DFT results

Within DFT-r2SCAN, Bi2O3 [P1, No. 1] is found to have a compression modulus of 44 GPa. When Bi2O3 (alpha, monoclinic, P21/c) is measured, the bulk modulus is 85.4 GPa (powder, 300 K, high-pressure synchrotron XRD).
ScRhSe [F-43m, No. 216] was studied in DFT-r2SCAN, where its compression modulus equals 125 GPa.
La16Ga8AsN23 [P2, No. 3] was studied in r²SCAN+rVV10, where its compression modulus equals 123 GPa.
Within DFT-r2SCAN, LiRe2Al5 [P4/mmm, No. 123] is found to have a compression modulus of 140 GPa.
Within DFT-r2SCAN, Ir2TiAl [P4/mmm] is found to have a compression modulus of 248 GPa.
Within r²SCAN+rVV10, CdSiP2 [I-42d] is found to have a compression modulus of 86 GPa. Experiment gives it a bulk modulus of 97 GPa (chalcopyrite).
Sr3GaN3 [P6_3/m, No. 176] was studied in r²SCAN+rVV10, where its compression modulus equals 71 GPa.
La2Se3 [Pnma] was studied in r²SCAN+rVV10, where its compression modulus equals 65 GPa.